Q: What does DFT-r2SCAN give for a CuPt<sub>5</sub>S<sub>8</sub>(111) slab (No. 216)?
A: The γ<sub>surf</sub> is 0.64 J m⁻².

Task: estimate the DFT-r2SCAN result for a Hf<sub>5</sub>ZrN<sub>6</sub>(201) slab (No. 12).
Answer: WF 2.42 eV

Q: What does r2SCAN+rVV10 give for Ti<sub>3</sub>Mo<sub>2</sub>Si<sub>3</sub> (No. 193)?
A: The volume per atom is 15.0 Å^3/atom.

Q: What does a search for surface states (r2SCAN) give for BaSrZr2O6 (P4/mmm) (face: (1 1 0)) (remark: the crystal distorts in a learned potential)?
A: The calculated energy range of the band gap covered by surface states is 0.14 eV, the calculated energy by which filled surface states extend into the bandgap is 0.14 eV and the calculated in-gap extent of unoccupied surface states below the bulk CBM is 0.00 eV.

Task: estimate the DFT-HSE06 result for CuCr2O4 (I41/amd).
Answer: calculated smallest direct gap 2.17 eV

Task: estimate the DFT-r2SCAN result for a Mg<sub>3</sub>Zn<sub>3</sub>Ga<sub>8</sub>(101) slab (No. 71).
Answer: γ<sub>surf</sub> 0.73 J m⁻²

Task: estimate the DFT-r2SCAN result for Ni<sub>5</sub>SiB (No. 125).
Answer: B<sub>0</sub> 238 GPa

Q: What does DFT-r2SCAN give for a WNi<sub>6</sub>Zn(112) slab (No. 123) (spin-paired calculation)?
A: The WF is 5.11 eV.

Q: What does r2SCAN+rVV10 give for K<sub>4</sub>CdO<sub>3</sub> (No. 9)?
A: The D<sub>calc</sub> is 3.08 g/cm³, the energy above the lowest-energy combination of other phases is 54 meV per atom and the cohesive energy is 2.96 eV atom⁻¹.

Q: What does DFT-r2SCAN give for RbFe2Se3 (Cmcm)?
A: The net spin moment is 0.00 μB/atom.

Q: What does r2SCAN+rVV10 give for Ho<sub>5</sub>AsTe<sub>5</sub> (No. 12)?
A: The rigidity modulus is 38 GPa and the elastic modulus (E) is 93 GPa.

Q: What does DFT-r2SCAN give for a Ta<sub>4</sub>V<sub>9</sub>(20-25) slab (No. 166)?
A: The WF is 4.17 eV.

Task: estimate the DFT-r2SCAN result for CdAlSbTe (Pmn21).
Answer: D<sub>calc</sub> 5.05 g/cm³, energy above the lowest-energy combination of other phases 8 meV per atom and cohesive energy 2.78 eV atom⁻¹

Q: What does DD-r2SCANH with spin-orbit coupling give for ZnSiAsP (No. 24)?
A: The calculated VBM–CBM gap is 1.83 eV.

Experimentally, V5Si3 (I4/mcm) has a volume of 13.21 Å³/atom (diffraction).
Q: What does DFT-r2SCAN give for V<sub>5</sub>Si<sub>3</sub> (No. 140)?
A: The volume per atom is 13.0 Å^3/atom.

Q: What does r2SCAN+rVV10 give for Y<sub>2</sub>Se<sub>5</sub>O<sub>13</sub> (No. 2)?
A: The B<sub>0</sub> is 36 GPa.